First-principles data

formula	space group	system	functional	bulk modulus [GPa]	expt.
trigonal AlLi6Cl9	P-31m	-	r²SCAN+rVV10	31	-
WC-type RuB	-	-	DFT-r2SCAN	326	bulk modulus = 261 GPa (powder)
hexagonal Be2Sc2C2S	P63/mmc	-	DFT-r2SCAN	153	-
cubic Mn2TaTi	Fm-3m	-	DFT-r2SCAN	203	-
rhombohedral NiCo3Ta2	R-3m	-	DFT-r2SCAN	222	-
Al2VO4	Pma2	-	r²SCAN+U	214	-
orthorhombic Mn2N3	Cmc21	-	DFT-r2SCAN	55	-
trigonal SnIn2Au	P-3m1	-	DFT-PBEsol	62	-
Ce2ReN3	Immm	-	DFT-r2SCAN	204	-
tetragonal Be8MgC3N2	I-4m2	-	r²SCAN+rVV10	189	-
orthorhombic GaRh3NiFe5	Amm2	-	DFT-r2SCAN	196	-
AlV14N15	R-3m	-	DFT-r2SCAN	350	-
cubic GaCr3C	Pm-3m	-	DFT-r2SCAN	144	-
trigonal VCr2MnTe6	P-31c	-	DFT-r2SCAN	46	-
Ba4Sb2O9	P21/c	-	DFT-r2SCAN	78	-
tetragonal Be2SeS	I-42d	-	DFT-r2SCAN	88	-
cubic Co3CaC	Pm-3m	-	DFT-r2SCAN	131	-
tetragonal Fe4Nb4Ge3Si4	I4/mmm	-	DFT-r2SCAN	181	-
tetragonal GeS2	I-42d	-	DFT-r2SCAN	24	GeS2 (amorphous): bulk modulus = 13.5 GPa
tetragonal Mn4NbTiSb2	P4/mmm	-	DFT-r2SCAN	70	-
alpha-MoB2	P6/mmm	-	DFT-r2SCAN	314	bulk modulus = 317 GPa (powder, synchrotron XRD in a diamond anvil cell to 32.1 GPa)
orthorhombic Sc2MgO4	Cmc21	-	DFT-r2SCAN	176	-
rhombohedral Zn2Be6Fe5	R-3m	-	DFT-PBEsol	156	-
triclinic WHfO4	P-1	nonmagnetic calculation	DFT-r2SCAN	219	-